crystal, symmetry, case, method, remark, result, lab value
antiperovskite Sr3PbO, Pm-3m, ε_biax = +1% in the (110) plane, GGA-PBEsol, -, volume per atom 27.2 Å³ per atom, unstrained Sr3PbO (Pm-3m): volume 27.32 Å³/atom (diffraction)
zirconium gallium zinc carbide Zr4GaZnC2, P-6m2, -, PET-OMAD-S (machine-learned potential), -, c44 51.66 GPa; Poisson's ratio (Voigt–Reuss–Hill average) 0.270, -
TiAu5, Cmmm, -, HSE, -, enthalpy of formation -0.17 eV atom⁻¹, -
Hf2ZrMoSi2, Fmm2, -, HSE, -, volume per atom 17.5 Å³ per atom, -
In2Al2P3As, R3m, -, HSE, -, computed E_g^dir 1.668 eV, -
Ga2B2N3As, Cm, -, r²SCAN, -, electron effective mass 0.27 mₑ, -
Zn2Cd2Se3Te, Pm, -, r²SCAN, doubtful, static ε_r 10.4, -
hafnium tin telluride HfSn2Te6, P-3m1, ε_biax = -1% in the (0001) plane, r2SCAN+D3(BJ), -, softest optical mode frequency at q = 0 (negative if unstable) 14.46 cm-1, -
gallium aluminum nitride GaAl2N3, Imm2, external pressure of 3 GPa, revM06, -, computed E_g^dir 6.451 eV, "GaAl2N3 (alloy, P63mc): band gap 4.87 eV (film, optical transmittance and reflectance)"
Zr3As2O3, Cmcm, -, r2SCAN+D3(BJ)-ATM, -, enthalpy of formation -2.23 eV atom⁻¹, -
PbGe4SSe4, R3m, -, HSE, -, computed E_g^dir 0.791 eV; directionally averaged hole effective mass (harmonic mean) 0.183 mₑ, -
barium calcium vanadium oxide Ba2CaV2O8, R-3m, -, HSE, -, computed VBM–CBM gap 5.49 eV, -
aluminum gallium phosphide Al2GaP3, R3, -, r²SCAN, -, volume per atom 20.5 Å³ per atom, -
MgCu2GeTeSe3, Cm, -, PET-OMat-S+D3(BJ) (machine-learned potential), -, volume per atom 23.6 Å³ per atom, -
hexagonal diamond Si, P63/mmc, -1% biaxial strain in the (11-20) plane, r²SCAN, -, volume per atom 19.9 Å³ per atom, unstrained Si (Fd-3m): volume 20.02 Å³/atom (diffraction)
CuZn2Si, Pmm2, on the lattice of CuZn2Al, LDA (VWN), -, average DOS within approximately ±0.2 eV of the Fermi level 0.345 states/eV per atom, -
cesium yttrium lutetium sulfide Cs2YLuS4, P-3m1, -, GGA-PBEsol, -, static ε_r 12.6, -
hafnium titanium carbide Hf2TiC2, R-3m, -, DFT-LDA, -, average DOS within approximately ±0.2 eV of the Fermi level 0.390 states/eV per atom, -
Li2Sr2PSb, P-6m2, -, GGA-PBEsol, without LO-TO splitting, ω_max(Γ) 435 cm-1, -
intermetallic MgRhZn, Amm2, ε_biax = +1% in the (100) plane, r²SCAN, -, "average DOS within approximately ±0.2 eV of the Fermi level 0.244 states/eV per atom; strain energy 2.109 meV per atom; average in-plane normal stress (+ tensile, − compressive) 2.259 GPa", -
indium bismuth selenide In2Bi2Se5, P-3m1, -, SevenNet-0+D3(BJ) (machine-learned potential), -, enthalpy of formation -0.46 eV atom⁻¹, -
AgGa3P2Se2, P-4m2, -, GGA-PBEsol, without LO-TO splitting, ω_max(Γ) 363 cm-1, -
barium metatantalate, P-31m, ε_biax = +1.5% in the (11-20) plane, r²SCAN, -, "strain energy 2.882 meV per atom; average in-plane normal stress (+ tensile, − compressive) 1.951 GPa", -
AgMgZnGaS4, I-4, -, HSE, -, enthalpy of formation -0.93 eV atom⁻¹, -